Task: estimate the DFT (PBEsol) result for GaAlSbAs (P3m1).
Answer: volume 25.7 Å³/atom

Q: What does DFT (LDA) give for rutile ZnF$_2$ (P4$_2$/mnm)?
A: The volume is 11.1 Å³/atom.
Measurements on ZnF2 (P42/mnm) find a volume of 11.56 Å³/atom (293 K, diffraction).

Task: estimate the DFT (PBEsol) result for orthorhombic MnP (Pnma).
Answer: volume 11.1 Å³/atom
Experimentally, it has a volume of 12.34 Å³/atom (diffraction).

Q: What does r²SCAN+D3(BJ)-ATM give for rhombohedral KO$_3$Br (R3m)?
A: The volume is 16.5 Å³/atom.
In the lab, it shows a volume of 16.95 Å³/atom (diffraction).

Task: estimate the DFT (PBE) result for PtSnS (P213).
Answer: volume 20.0 Å³/atom

Task: estimate the DFT (PBEsol) result for HfO2 (Pca21).
Answer: volume 10.9 Å³/atom
In the lab, HfO2 (P21/c) shows a volume of 11.53 Å³/atom (diffraction).

Task: estimate the DFT (PBE) result for trigonal ZrCe$_2$O$_6$ (P-3m1).
Answer: volume 12.8 Å³/atom

Task: estimate the DFT (PBE) result for rhombohedral Al$_2$InScN$_4$ (R-3m).
Answer: volume 10.4 Å³/atom

Task: estimate the DFT (PBEsol) result for tetragonal TlNi$_2$S$_2$ (I4/mmm).
Answer: volume 17.3 Å³/atom
Experiment gives it a volume of 18.36 Å³/atom (diffraction).

Q: What does PET-MAD-S 1.6 (machine-learned potential) give for orthorhombic ordered Ga$_{0.5}$Al$_{0.5}$P (Pmc2$_1$)?
A: The volume is 20.4 Å³/atom.

Task: estimate the r²SCAN+SOC result for Ag.
Answer: volume 17.3 Å³/atom
As measured, Ag (Fm-3m) has a volume of 16.87 Å³/atom (diffraction).

Q: What does PET-OMat-S (machine-learned potential) give for orthorhombic FeMnKAs$_2$ (Cmme)?
A: The volume is 20.6 Å³/atom.

Q: What does DFT (PBE) give for SnPbGe2Si20 (P1)?
A: The volume is 21.9 Å³/atom.

Task: estimate the DFT (PBE) result for orthorhombic Pt$_3$Ni$_2$PdFeMn (Amm2).
Answer: volume 13.8 Å³/atom

Q: What does DFT (LDA) give for SiGe3O8 (Immm)?
A: The volume is 8.8 Å³/atom.

Task: estimate the rev-vdW-DF2 result for monoclinic ordered GeS$_{0.5}$Se$_{0.5}$ (P2$_1$/m).
Answer: volume 22.3 Å³/atom

Task: estimate the DFT (PBEsol) result for trigonal W$_2$Mo$_4$C$_3$Si$_3$ (P321).
Answer: volume 12.3 Å³/atom

Task: estimate the PET-OMAD-S (machine-learned potential) result for monoclinic GaAlO$_3$.
Answer: volume 10.1 Å³/atom

Q: What does PBE+D3(BJ) give for rhombohedral BiSbTe$_3$ (R3m)?
A: The volume is 32.3 Å³/atom.

Task: estimate the PET-OMat-S (machine-learned potential) result for rutile VO$_2$ (remark: doubtful: it relaxed to a cell whose proportions differ from the given one's by over 8%).
Answer: volume 10.3 Å³/atom
Experimentally, it has a volume of 9.77 Å³/atom (diffraction).

Task: estimate the SevenNet-l3i5 (machine-learned potential) result for monoclinic ordered Ge$_{0.25}$Si$_{0.75}$ (Cm).
Answer: volume 22.1 Å³/atom

Task: estimate the DFT (PBEsol) result for Cu2GaAlO4 (P-3m1).
Answer: volume 10.4 Å³/atom

Task: estimate the MACE-MPA-0 (machine-learned potential) result for tetragonal CdHf$_2$ (I4/mmm).
Answer: volume 22.1 Å³/atom

Task: estimate the DFT (PBEsol) result for FeNiB (Ima2).
Answer: volume 8.6 Å³/atom

Q: What does DFT (PBEsol) give for monoclinic Pb$_2$KCs$_3$O$_6$ (Pm)?
A: The volume is 21.2 Å³/atom.

Q: What does DFT (LDA) give for GeTiO3 (R-3)?
A: The volume is 13.1 Å³/atom.

Q: What does DFT (LDA) give for tetragonal NbP (I4$_1$md)?
A: The volume is 15.3 Å³/atom.

Q: What does DFT (PBEsol) give for Pd3Pt3SiGe2 (Pm)?
A: The volume is 14.8 Å³/atom.

Q: What does r²SCAN+rVV10 give for Au?
A: The volume is 17.3 Å³/atom.
Experiment gives it a volume of 16.88 Å³/atom (293 K, diffraction).

Task: estimate the optB88-vdW result for cubic BaSnO3 (Pm-3m) (remark: doubtful).
Answer: volume 14.5 Å³/atom
Experimentally, BaSnO3 (Pm-3m) has a volume of 13.87 Å³/atom (diffraction).

Q: What does DFT (PBEsol) give for orthorhombic NbTaLi$_2$O$_6$ (Amm2)?
A: The volume is 13.9 Å³/atom.

Q: What does DFT (r2SCAN) give for Mg2SnPBr3 (P4/mmm)?
A: The volume is 25.6 Å³/atom.